Computed values

When triclinic C16H10HgN4O2 in No. 2 (P = 3 GPa) is calculated with HSE06+D3(BJ), the calculated smallest direct gap is 2.321 eV. We ran HSE06+D3 on C5H10N2O7P2 in P-1 (at 2 GPa) and found that its calculated smallest direct gap is 6.323 eV. When trigonal CdZnS2 in No. 156 is calculated with PBE0@PBE, the calculated smallest direct gap is 3.136 eV. When a two-dimensional crystal of BiSb3SeTe5 (uniaxial strain εyy = +4%, y in-plane and ⊥ shortest lattice vector) is calculated with rSCAN, the calculated smallest direct gap is 1.084 eV. When tetragonal calcium metavanadate in No. 123 is calculated with HSE06, the calculated smallest direct gap is 1.539 eV. When monoclinic In2Ga2STe5 in No. 8 ((100) plane strained biaxially by +4.5%, remaining dimensions unchanged) is calculated with HSE06, the calculated smallest direct gap is 0.833 eV, the energy relative to the unstrained cell is 21.54 meV/atom and the mean in-plane stress, positive in tension is 2.128 GPa. We ran HSE06 on cotunnite hafnium oxide in No. 62 ((001) plane strained biaxially by +3%, remaining dimensions unchanged) and found that its calculated smallest direct gap is 4.959 eV. In the lab, unstrained HfO2 (monoclinic, P21/c) shows a smallest direct gap of 5.61 eV (powder, 300 K, diffuse reflectance). We ran HSE06 on Hg4ZnSeTe4 in I-4m2 and found that its calculated smallest direct gap is 0.209 eV. When rhombohedral HfSeCl2 in No. 160 is calculated with r2SCAN, the calculated smallest direct gap is 2.094 eV. We ran r²SCAN0 on AlSBr in R3m and found that its calculated smallest direct gap is 4.829 eV. When tetragonal tungsten bronze K2LaNb5O15 in No. 127 (ε_biax = -2.4% in the (001) plane) is calculated with GW (G₀W₀@r²SCAN), the calculated smallest direct gap is 3.557 eV. When C9H3I2NO2S in C2/c is calculated with r²SCAN+D4, the calculated smallest direct gap is 2.757 eV. We ran HSE06 on monoclinic YIn2BiTe4 in No. 10 (remark: doubtful: the gap is so narrow that the bands may be crossed or inverted) and found that its calculated smallest direct gap is 0.835 eV. When monoclinic Sr3CaCd4O8 in No. 6 is calculated with HSE06, the calculated smallest direct gap is 2.044 eV. When Ga6P2AsSb3 in P3m1 is calculated with r²SCAN0 (remark: doubtful), the calculated smallest direct gap is 0.575 eV. When AgFeS2 in I-4 is calculated with HSE06, the calculated smallest direct gap is 2.090 eV and the largest spin moment on one atom is 3.750 μB.